First-principles data

Hf2ZrVSe8 in P-3m1 / RPBE / net magnetic moment μ 0.09 μB per atom
MgCd5Se3Te3 in P3m1, +0.5% uniaxial strain along [0001] / PET-OMAD-S (machine-learned potential) / volume 31.0 Å³ per atom
TiW2MoS8 in P3m1, +3% uniaxial strain along [11-20] / PBE+D3(BJ) / theoretical E_g 0.00 eV
In5BP6 in Cm / PET-OMat-S (machine-learned potential) / E_form -0.14 eV atom⁻¹
MnRu4 in R-3m / revTPSS / volume 12.8 Å³ per atom
baddeleyite-type NbNO in P21/c, +3% biaxial strain in the (001) plane / MACE-MPA-0 (machine-learned potential) / volume 11.5 Å³ per atom [observed: unstrained NbNO (P21/c): volume 10.65 Å³/atom (diffraction)]
Nb5P6 in P63/mcm, +0.75% biaxial strain in the (0001) plane / PET-MAD-S 1.6 (machine-learned potential) / volume 16.9 Å³ per atom
InGa4AlN6 in Cm / HSE06@PBE / theoretical E_g 2.69 eV
MgSnSi2O7 in C2, +2.25% shear strain between [001] and [010] / HSE06@PBE / theoretical E_g 5.09 eV
zinc blende SiGe, +0.75% biaxial strain in the (001) plane / PBEsol / ρ 3.901 g/cc / average nearest-neighbour interatomic distance 2.406 Å / shortest Si–neighbor distance in the first coordination shell 2.406 Å / longest center-to-vertex distance in the Si coordination polyhedron 2.406 Å / relative change in the (001) interplanar spacing -0.571 %
CuSn3O4 in P4mm, +1.6% biaxial strain in the (001) plane / r2SCAN+D3(BJ) / volume 16.6 Å³ per atom
nickel(II) selenide (NiSe) in P42/mmc, +3% uniaxial strain along [001] / LDA+SOC (remark: doubtful: the average over energy may be far from the value at the Fermi level itself, and can even change the other way) / DOS within ~0.2 eV of E_F 0.740 states/eV per atom
Ba2HfSnTe6 in P-3m1, at 3 GPa / PBE / DOS within ~0.2 eV of E_F 0.424 states/eV per atom
zirconium oxide (ZrO2) in P42/nmc, -0.75% biaxial strain in the (110) plane / PBE / low-frequency dielectric constant 72.5 [observed: unstrained ZrO2 (tetragonal, P42/nmc): static permittivity 26 (ceramic, 298 K, at 100 kHz)]
Be12Pt in I4/mmm, +0.75% uniaxial strain along [001] / PBEsol / theoretical E_g 0.00 eV
SnGeSi in Cm, -0.8% biaxial strain in the (001) plane / MACE-MPA-0 (machine-learned potential) / volume 25.6 Å³ per atom